crystal  symmetry  system  functional  result  measured
Co1 Cu1 Pd1  No. 164  -  EAM (force field)  VRH shear modulus G 47.37 GPa; VRH Young's modulus 128.9 GPa; elastic stiffness constant C11 238.2 GPa; elastic stiffness constant C12 121.9 GPa; elastic stiffness constant C13 103.5 GPa; elastic stiffness constant C33 252.8 GPa  -
TiGe  F-43m  on the lattice of SnGe  PET-OMat-S (machine-learned potential)  VRH shear modulus G 0.31 GPa; VRH Young's modulus 0.940 GPa; elastic stiffness constant C11 25.26 GPa; elastic stiffness constant C12 24.88 GPa; elastic stiffness constant C44 0.44 GPa; isotropic Poisson ratio (VRH) 0.494  -
P1 Sn1 Te3  No. 14  -  MACE-MPA-0 (machine-learned potential)  VRH shear modulus G 8.78 GPa; VRH Young's modulus 22.99 GPa; isotropic Poisson ratio (VRH) 0.309; polycrystalline longitudinal sound velocity 2.425 km s⁻¹; transverse wave speed cT in a polycrystalline solid 1.275 km s⁻¹; θD^el 132.7 K  -
Rb3Cl2Br  P-6m2  -  PET-MAD-S 1.6 (machine-learned potential)  VRH shear modulus G 2.88 GPa; VRH Young's modulus 8.13 GPa; elastic stiffness constant C11 16.08 GPa; elastic stiffness constant C12 15.14 GPa; elastic stiffness constant C13 10.65 GPa; elastic stiffness constant C33 33.27 GPa  -
Br4 Cu3 F2  No. 139  -  PET-MAD-S 1.6 (machine-learned potential)  VRH shear modulus G 15.26 GPa; VRH Young's modulus 40.36 GPa; elastic stiffness constant C11 55.36 GPa; elastic stiffness constant C12 20.04 GPa; elastic stiffness constant C13 19.88 GPa; elastic stiffness constant C33 134.1 GPa  -
Li1 O2 Sc1  No. 92  -  MACE-MPA-0+D3(BJ) (machine-learned potential)  VRH shear modulus G 22.92 GPa; VRH Young's modulus 62.05 GPa; elastic stiffness constant C11 84.68 GPa; elastic stiffness constant C12 69.10 GPa; elastic stiffness constant C13 53.32 GPa; elastic stiffness constant C33 117.2 GPa  -
In1 P1  No. 194  -  GFN1-xTB (tight binding)  VRH shear modulus G 41.90 GPa; VRH Young's modulus 109.1 GPa; E − EZB 108.4 meV per atom  In1 P1 (F-43m): shear modulus = 33 GPa; In1 P1 (zincblende, F-43m): Young's modulus = 92 GPa (single crystal, 300 K, any direction within (111) plane, derived from measured elastic constants, ultrasound velocity)
C1 N2 Nb1 Ta2  No. 6  -  MACE-MPA-0 (machine-learned potential)  VRH shear modulus G 83.11 GPa; VRH Young's modulus 226.2 GPa; isotropic Poisson ratio (VRH) 0.361; polycrystalline longitudinal sound velocity 5.708 km s⁻¹; transverse wave speed cT in a polycrystalline solid 2.662 km s⁻¹; θD^el 393.4 K  -
β-GaSe  No. 194  -  LDA  VRH shear modulus G 21.17 GPa; VRH Young's modulus 53.07 GPa; elastic stiffness constant C11 99.78 GPa; elastic stiffness constant C12 27.85 GPa; elastic stiffness constant C13 13.96 GPa  -
wurtzite InN  -  -  LDA  VRH shear modulus G 56.48 GPa; VRH Young's modulus 149.9 GPa; elastic stiffness constant C11 226.9 GPa; elastic stiffness constant C12 114.2 GPa; elastic stiffness constant C13 94.48 GPa; elastic stiffness constant C33 239.3 GPa  C12 = 104 GPa (298 K); InN (P63mc): C11 = 225 GPa (film, grazing-incidence inelastic x-ray scattering), C13 = 108 GPa (film, grazing-incidence inelastic x-ray scattering), C33 = 265 GPa (film, grazing-incidence inelastic x-ray scattering)
Ga4AlAs5  I-4m2  -  MACE-MPA-0+D3(BJ) (machine-learned potential)  VRH shear modulus G 36.42 GPa; VRH Young's modulus 94.35 GPa; isotropic Poisson ratio (VRH) 0.295; Vickers hardness predicted by an empirical model 5.500 GPa; polycrystalline longitudinal sound velocity 5.032 km s⁻¹; transverse wave speed cT in a polycrystalline solid 2.713 km s⁻¹  -
Ga3 In1 Sb4  No. 156  -  MACE-MPA-0 (machine-learned potential)  VRH shear modulus G 23.64 GPa; VRH Young's modulus 60.64 GPa; elastic stiffness constant C11 78.69 GPa; elastic stiffness constant C12 34.15 GPa; elastic stiffness constant C13 24.74 GPa; elastic stiffness constant C33 93.61 GPa  -
Al1 Ga3 N4  No. 156  -  PET-OMAD-S (machine-learned potential)  VRH shear modulus G 104.3 GPa; VRH Young's modulus 263.9 GPa; elastic stiffness constant C11 342.3 GPa; elastic stiffness constant C12 132.1 GPa; elastic stiffness constant C13 92.24 GPa; elastic stiffness constant C33 365.9 GPa  -
Ge1 Hf1 O4  No. 216  -  MACE-MPA-0 (machine-learned potential)  VRH shear modulus G 17.04 GPa; VRH Young's modulus 48.19 GPa; elastic stiffness constant C11 107.0 GPa; elastic stiffness constant C12 85.94 GPa; elastic stiffness constant C44 23.52 GPa; isotropic Poisson ratio (VRH) 0.414  -
Al5 As4 P1  No. 8  -  MACE-MPA-0 (machine-learned potential)  VRH shear modulus G 36.67 GPa; VRH Young's modulus 96.44 GPa; isotropic Poisson ratio (VRH) 0.315; Vickers hardness predicted by an empirical model 5.537 GPa; polycrystalline longitudinal sound velocity 6.329 km s⁻¹; transverse wave speed cT in a polycrystalline solid 3.289 km s⁻¹  -
cubic WO3  -  -  PBE  VRH shear modulus G 125.9 GPa; VRH Young's modulus 319.8 GPa; total energy with respect to the P4/nmm structure 23.42 meV per atom  -